Computed values

According to LDA, ordered MoS1.5Se0.5 (space group P-3m1) (P-3m1 order with 5% unlike pairs) has a ΔHf of -1.01 eV atom⁻¹. At the PBEsol level, a sheet of W2MoS6 (+4.8% uniaxial strain along a shortest lattice vector, other dimensions held) shows a VBM depth below vacuum of 5.74 eV. At the PBEsol level, boron monophosphide (space group Fm-3m) shows an atomic volume of 9.9 Å³ per atom. Measurements on BP (F-43m) find a volume of 11.77 Å³/atom (diffraction). At the r2SCAN level, MoPtNiAl3 (space group Amm2) (+1.2% uniaxial strain along [100]) shows a distance from Mo to its farthest first-shell neighbor of 2.948 Å and a ⟨ε⊥⟩ of -0.431 %. According to GW (G0W0@PBEsol), h-boron nitride has a calculated direct band gap of 5.140 eV. When BN (hexagonal (layered), P63/mmc) is measured, the smallest direct gap is 6.42 eV (film, 300 K, photocurrent excitation spectroscopy). According to PBEsol, Pb2ZrSnO6 (space group I4mm) has an electron effective mass m* of 0.32 m0. At the PET-OMat-S (machine-learned potential) level, Pt5InAl (space group P4/mmm) shows a lowest optical-branch frequency at the BZ center (negative for an imaginary mode) of 59.82 cm^-1. According to PBEsol, Nb2MnB2 (space group P4/mbm) (spins alternating (100) planes) has an average DOS within approximately ±0.2 eV of the Fermi level of 0.557 states/eV per atom, a largest local magnetic moment (spin contribution) of 0.489 μB and an energy difference ΔE with respect to the ferromagnetically initialised state of 1.48 meV per Mn atom. According to MACE-MPA-0 (machine-learned potential), ordered AlP0.25As0.25Sb0.5 (space group I-4) has a Voigt–Reuss–Hill shear modulus of 32.29 GPa, an E_VRH of 83.31 GPa, a C11 of 93.34 GPa, a C12 of 51.09 GPa, a C13 of 52.61 GPa and a C33 of 95.49 GPa. At the PBE level, Al3As2Sb (space group I-4m2) shows a B0 of 59 GPa. According to SevenNet-0 (machine-learned potential), TaAl12 (space group Im-3) has a Voigt–Reuss–Hill shear modulus of 24.63 GPa, an E_VRH of 67.44 GPa, a C11 of 115.5 GPa, a C12 of 70.94 GPa, a C44 of 26.36 GPa and a Poisson's ratio (Voigt–Reuss–Hill average) of 0.369. At the SevenNet-0 (machine-learned potential) level, CuScF4 (space group R-3m) shows an atomic volume of 12.5 Å³ per atom. At the PBEsol level, crednerite CuMnO2 (+1.5% uniaxial strain along [010]) (remark: doubtful) shows a ⟨ε⊥⟩ of -0.483 %. At the PBEsol level, a two-dimensional crystal of aluminium thiophosphate (on the lattice of CrPS4) shows a VBM depth below vacuum of 6.17 eV. At the LDA level, ordered WS0.5Se0.5Te (space group P3m1) (at 2 GPa) shows an electron effective mass m* of 0.41 m0. At the PBE level, a sheet of HfSnS2Se2 (+1% uniaxial strain along a shortest lattice vector) shows a calculated band-gap energy of 0.00 eV.